Calculated properties

DFT-PBE predicts that MgSiO3 (C2/m) (+2.25% uniaxial strain along [010], other dimensions held) has an average nearest-neighbor distance of 1.719 Å, a smallest first-neighbour distance of oxygen of 1.607 Å and a longest O–neighbour distance in the first coordination sphere of 1.731 Å.

PBE+D3(BJ) predicts that ordered W₀.₅Mo₀.₅Se₂ (#187) (-0.75% (0001) biaxial strain) has an a of 3.255 Å, a length of lattice vector c of 12.80 Å, a mass density of 8.425 g/cm3, an average nearest-neighbor distance of 2.527 Å, a smallest first-neighbour distance of selenium of 2.523 Å and a longest Se–neighbour distance in the first coordination sphere of 2.532 Å.

DFT-PBEsol gives ordered MnS₀.₅Se₀.₅ (#187) (pressurized to 4 GPa) an a of 3.223 Å, a length of lattice vector c of 5.865 Å, a mass density of 6.952 g/cm3, an average nearest-neighbor distance of 2.340 Å and an average of the 7 shortest interatomic distances from the Mn site of 2.423 Å.

DFT-PBE gives VRuSi (P-62m) (on the lattice of MoRuSi) a density of states at the Fermi energy of 0.943 states/eV per atom, a DOS spin polarization near EF of 40.25 % and a largest local magnetic moment (spin contribution) of 0.531 Bohr magnetons.

DFT-PBEsol predicts that Li3MoBr6 (Fm-3m) (at 15 GPa) has an atomic volume of 20.1 Å^3/atom.

PET-OMAD-S (machine-learned potential) gives Pb10S9Se (C2/m) (+1.5% uniaxial strain along [001]) an atomic volume of 26.1 Å^3/atom.

PBE+D3(BJ) predicts that CsLuO₈S₂ (#12) (+1.5% (100) biaxial strain) has an atomic volume of 18.7 Å^3/atom.

non-SCC DFTB (tight binding) gives orthorhombic tridymite (silica) (#20) (-1% (001) biaxial strain) (remark: without LO-TO splitting) a highest optical phonon frequency at Γ of 1241 cm^-1. Experiment gives unstrained SiO2 (rutile (stishovite), P42/mnm) a highest zone-centre phonon of 967 cm⁻¹ (Raman scattering).

PET-OMAD-S (machine-learned potential) gives BP₂Sc (#38) an atomic volume of 15.5 Å^3/atom.

SevenNet-0 (machine-learned potential) predicts that CdNaO₂ (#123) has a bulk modulus K of 73 GPa.

GW (G0W0@PBE) predicts that layered α-lithium aluminate (+1% [0001] uniaxial strain) has a calculated lowest direct bandgap of 9.259 eV.

revPBE predicts that InLi₃ (#225) (with the lattice vectors of Li₃Hg) has a wavenumber of the lowest-lying optical phonon at the Brillouin zone centre (negative if imaginary) of 236.8 cm^-1.

PET-OMat-S (machine-learned potential) predicts that GePN3 (Amm2) (remark: without LO-TO splitting) has a highest optical phonon frequency at Γ of 1072 cm^-1.

SevenNet-0 (machine-learned potential) gives Co₄LaP₄Y (#12) an isotropic shear modulus μ (Hill approximation) of 46.60 GPa, an E_Hill of 123.7 GPa, a VRH Poisson's ratio of 0.327, a longitudinal sound speed in the polycrystalline material of 5.226 km/s, a transverse acoustic velocity vT in polycrystalline form of 2.649 km/s and a Debye temperature ΘD from the average sound velocity of 360.9 K.

DFT (LDA) predicts that AlInO₃ (#146) has an effective mass of electrons of 0.28 m₀.

PET-OMat-S (machine-learned potential) gives ZnHF (F-43m) an atomic volume of 10.3 Å^3/atom.